Simulation summary

DFT-HSE06 run on AlBN2 [P3m1, trigonal], (11-20) facet, t_film = 4.3 Å finished: theoretical lowest direct bandgap = 3.205 eV
PBE0@PBE run on AlN [Fm-3m] finished: theoretical lowest direct bandgap = 7.431 eV; vs experiment: AlN (F-43m): smallest direct gap = 5.93 eV (film, spectroscopic ellipsometry)
PBE+D3(BJ) run on WMoSe4 [Pmma], sheet, 2 layers finished: theoretical lowest direct bandgap = 1.306 eV; vs experiment: bulk WMoSe4 (alloy, P63/mmc): smallest direct gap = 1.56 eV (optical absorption at room temperature)
revPBE run on Sc2CSe [R-3m], (11-20) surface, 7.0 Å film finished: theoretical lowest direct bandgap = 0.993 eV